Calculated properties

Sr2AlNbO6 in Fm-3m, -0.5% biaxial strain in the (110) plane by HSE06 => computed electronic band gap 4.50 eV
Ag$_2$WTe$_4$ in I-42m, #121 by r2SCAN+rVV10 => hole effective mass (harmonic mean over directions) 0.494 m_e
WNi2 in Immm, +1% biaxial strain in the (001) plane by HSE06 (remark: without LO-TO splitting) => highest phonon wavenumber at q = 0 (without LO–TO splitting) 273 1/cm
TiW2MoS2Se6 in Pmm2 by vdW-DF-cx (remark: doubtful: it includes the strain energy of another functional's geometry) => formation energy per atom -0.78 eV atom⁻¹
Ag3Al5 in Cmm2 by PET-MAD-S 1.6 (machine-learned potential) => bulk modulus K 93 GPa
rock salt InN in Fm-3m, #225, biaxially strained by -2.4% in the (110) plane by GFN1-xTB (tight binding) => average volume per atom 13.9 Å3/atom [experimental value: unstrained InN (P63mc): volume = 15.39 Å³/atom (diffraction)]
Mg$_2$ZnN$_2$ in I4/mmm, #139 by PET-OMat-S (machine-learned potential) => average volume per atom 12.2 Å3/atom
Ta$_2$W$_2$Ru in Fmmm, #69 by GGA-PBEsol => average DOS within approximately ±0.4 eV of the Fermi level 0.702 states/eV per atom
chalcopyrite ZnSnAs$_2$, under 2 GPa pressure by MACE-MPA-0 (machine-learned potential) => average volume per atom 25.4 Å3/atom [experimental value: ZnSnAs2 (I-42d) at ambient pressure: volume = 25.04 Å³/atom (diffraction)]
La$_3$InO in P4/mmm, #123 by SCAN+rVV10 => average volume per atom 25.6 Å3/atom
4H-SnSe$_2$ by rVV10 (remark: without LO-TO splitting) => highest phonon wavenumber at q = 0 (without LO–TO splitting) 225 1/cm
CuSi$_2$P$_3$ in Imm2, #44 by GGA-PBEsol => minimum optical phonon frequency ω$_{min}$ at the Γ point (imaginary modes negative) 85.54 1/cm, lattice thermal conductivity at 300 K, averaged over x, y and z 26.44 W m-1 K-1, mean phonon thermal conductivity κ$_{ph}$ at 300 K, excluding phonon-isotope scattering 26.84 W m-1 K-1
NaInGeO$_4$ in I-4, #82 by SCAN+rVV10 => computed electronic band gap 2.88 eV
Hf4Al2Si3Ge in Cm by r²SCAN => formation energy per atom -0.64 eV atom⁻¹
ScGa2AlN4 in P3m1, -4.5% biaxial strain in the (0001) plane, other dimensions held by LDA => energy relative to the unstrained structure 73.25 meV/atom, average in-plane stress (tensile positive) -24.50 GPa
In$_4$AlPAs$_4$ in R3m, #160, uniaxial [11-20] strain of -3%, laterally clamped by GGA-PBEsol => energy relative to the unstrained structure 8.256 meV/atom, axial stress under uniaxial loading (tensile positive) -3.402 GPa
Ti$_2$NbRuAl$_4$ in Pmmm, #47 by TM => average DOS within approximately ±0.2 eV of the Fermi level 0.697 states/eV per atom
YLiGa in P6$_3$/mmc, #194, under 4 GPa pressure by PET-OMat-S (machine-learned potential) => minimum optical phonon frequency ω$_{min}$ at the Γ point (imaginary modes negative) 101.5 1/cm
V$_2$O$_5$ in Cc, #9 by r²SCAN => formation energy per atom -2.45 eV atom⁻¹ [experimental value: V2O5 (Pmmn): formation enthalpy = -373 kcal/mol (298 K)]
CdGaSbS in R3m, -1.6% biaxial strain in the (11-20) plane by HSE06 => computed electronic band gap 0.90 eV
Mg$_2$CdZnTe$_4$ in Cm, #8, uniaxial strain ε = +0.75% along [010] by r²SCAN => a 16.75 angstrom, lattice parameter b 4.554 angstrom, c 7.804 angstrom, mass density 4.646 g cm⁻³, mean distance to the closest neighbouring atom 2.733 angstrom, min. Te–1NN distance 2.672 angstrom
Ti$_3$Al in P6$_3$/mmc, #194 by r²SCAN => average volume per atom 16.6 Å3/atom [experimental value: volume = 16.72 Å³/atom (300 K, diffraction)]
LuVN2 in P63/mmc by rev-vdW-DF2 (remark: doubtful: it includes the strain energy of another functional's geometry) => formation energy per atom -1.58 eV atom⁻¹
LiGaS$_2$ in I-42d, #122 by GGA-PBEsol => static dielectric constant 7.8